1. LiAgCeBr6 (space group P-31c): r²SCAN+SOC SOC-corrected r2SCAN band gap 0.81 eV
2. perovskite SrNbO2N: r²SCAN+SOC SOC-corrected r2SCAN band gap 0.63 eV [observed: band gap 1.8 eV (perovskite, powder, UV-vis diffuse reflectance spectroscopy)]
3. Rb4H2ClF (space group P2/m): r²SCAN+SOC SOC-corrected r2SCAN band gap 3.65 eV